Computed values

Compound	Case	observed	Theory	Volume [Å³/atom]
hexagonal BN	-3.6% [1-100] uniaxial strain	unstrained BN (P63/mmc): volume = 9.04 Å³/atom (diffraction)	r2SCAN+rVV10	8.6